Calculated properties

TmFe2In in Fm-3m by MACE-MPA-0 (machine-learned potential) -> longitudinal speed of sound in a polycrystal 3.498 km/s, transverse speed of sound in a polycrystal 1.684 km/s, elastic Debye temperature 216.1 K
BN in P-6m2, -1.5% biaxial strain in the (0001) plane by LDA (remark: doubtful) -> hole mass (harmonic mean over directions) 0.859 m_e
hcp Ag, -1.2% isotropic strain within the (10-10) plane by GGA-PBEsol -> volume 16.5 Å³/atom [experiment: unstrained Ag (P63/mmc): volume = 17.81 Å³/atom (diffraction)]
TaMo2CrN4 in P3m1 by GGA-PBE (remark: doubtful) -> computed band gap 0.00 eV
NbSi2C3 in P3m1, no. 156 by PET-MAD-S 1.6 (machine-learned potential) -> lowest optical phonon at the zone centre (negative if imaginary) 77.76 cm⁻¹
CsMgBi in P4/nmm, no. 129 by GGA-PBEsol -> hole mass (harmonic mean over directions) 0.392 m_e, shear modulus (Hill average) 11.06 GPa, Young's modulus (Hill average) 27.34 GPa, elastic constant C11 42.21 GPa, elastic constant C12 5.85 GPa
Ag2I3 in R-3c, no. 167, under 4.5 GPa by GGA-PBEsol -> density of states within about 0.2 eV of the Fermi level 0.842 states/eV per atom
NbWO4 in I-4m2, no. 119 by GGA-PBE -> volume 11.4 Å³/atom
Ca6HfO8 in Fm-3m, no. 225 by GGA-PBEsol -> formation energy -3.21 eV/atom
Ge2C3 in R-3m, no. 166 by r²SCAN -> density 5.529 g/cm³, mean distance to the nearest neighbour 1.769 Å, lattice constant a 3.129 Å, lattice constant c 38.52 Å, mean distance from the C site to its 4 nearest neighbours 1.860 Å
ordered Hf0.25Zr0.5Ti0.25O2 in I-4, no. 82, +3% isotropic strain within the (001) plane by WC -> computed smallest direct gap 3.237 eV
CuInTe2 in I-42d by r2SCAN+D3(BJ) -> computed smallest direct gap 0.435 eV [experiment: band gap = 0.96 eV]
TaMoS2Te2 in P3m1, no. 156, +2.4% biaxial strain in (0001), no Poisson relaxation by RPBE -> density of states within about 0.2 eV of the Fermi level 0.543 states/eV per atom
dyscrasite (Ag3Sb) in Pmm2, no. 25, uniaxial strain ε = -1% along [001] by r²SCAN -> lattice constant a 3.307 Å, lattice constant b 4.699 Å, lattice constant c 5.069 Å, density 9.391 g/cm³, mean distance to the nearest neighbour 2.920 Å, shortest distance from Ag to its first shell of neighbours 2.900 Å [experiment: Ag3Sb (Pmm2): a = 3.008, b = 4.828, c = 5.214 Å (diffraction, on the paper's own axes); unstrained Ag3Sb (dyscrasite, Pmm2): density = 9.74 g/cm³]
inverse perovskite Sc3InN, -4.5% biaxial strain in (001), no Poisson relaxation by PET-MAD-S 1.6 (machine-learned potential) -> energy relative to the unstrained cell 62.59 meV/atom, mean in-plane stress, positive in tension -14.79 GPa
Mo3CrN4 in P2/m, no. 10, +2% isotropic strain within the (001) plane by GGA-PBEsol (remark: doubtful) -> lattice constant a 4.940 Å, lattice constant b 2.860 Å, lattice constant c 5.455 Å, density 8.530 g/cm³, mean distance to the nearest neighbour 2.112 Å, shortest distance from Mo to its first shell of neighbours 2.122 Å
LaSi2TaO8 in I-4m2, no. 119 by B3LYP -> computed smallest direct gap 4.921 eV
TiWO5 in Pm, no. 6, under 7.5 GPa by r2SCAN0 -> computed band gap 3.38 eV
AuGa3 in I4/mmm, no. 139 by GGA-PBEsol -> density of states within about 0.2 eV of the Fermi level 0.388 states/eV per atom, mean Fermi velocity 12.57 10⁵ m/s, energy relative to the Amm2 structure 29.72 meV/atom
C, ultrathin sheet, -3% equibiaxial in-plane strain by rVV10 -> computed band gap 0.00 eV
vacancy-ordered double perovskite Cs2TeCl6, uniaxial strain ε = -0.5% along [110] by GGA-PBEsol (remark: doubtful) -> hole mass (harmonic mean over directions) 2.072 m_e
Ba2CuSe3 in P-6 by SevenNet-0 (machine-learned potential) -> formation energy -1.18 eV/atom
V3Ga2N in P4132 by GGA-PBEsol -> lattice constant a 6.528 Å, density 7.313 g/cm³, mean distance to the nearest neighbour 2.166 Å [experiment: a = 6.62 Å (cubic), density = 7.01 g/cm³ (cubic, calculated from lattice parameter)]
B2 AuZn in Pm-3m by GGA-PBE -> density of states within about 0.2 eV of the Fermi level 0.221 states/eV per atom
CsCl-type RbBr in Pm-3m by MACE-MPA-0 (machine-learned potential) -> formation energy -1.84 eV/atom [experiment: RbBr (cubic, Fm-3m): formation enthalpy = -394.6 kJ/mol (298 K)]
LuScAl2O6 in P21/c, no. 14 by GGA-PBEsol (remark: without LO-TO splitting) -> highest zone-center phonon 800 cm-1
ZrScInC in P-6m2, no. 187, -1% isotropic strain within the (10-10) plane by GGA-PBEsol -> computed band gap 0.00 eV
GaAlNP in P3m1, -3% biaxial strain in the (10-10) plane, other dimensions held by GGA-PBEsol -> mean distance to the nearest neighbour 1.994 Å, shortest distance from Al to its first shell of neighbours 1.854 Å, longest distance from Al to its first shell of neighbours 1.854 Å
Si4C3Ge in Amm2, -1% uniaxial strain along [001] by LDA -> density of states within about 0.2 eV of the Fermi level 0.097 states/eV per atom
ZnSnO3 in R32, no. 155 by GGA-PBE -> computed band gap 0.98 eV [experiment: ZnSnO3 (R-3): optical gap = 3.7 eV (at an unstated temperature, by optical absorption)]
ZrPtS2Se2, ultrathin sheet by r²SCAN -> electron affinity 5.13 eV
ZrWN2 in P4/mmm, no. 123 by GGA-PBEsol -> lattice constant a 3.122 Å, lattice constant c 4.414 Å, density 11.70 g/cm³, mean distance to the nearest neighbour 2.207 Å, shortest distance from W to its first shell of neighbours 2.207 Å, longest distance from W to its first shell of neighbours 2.208 Å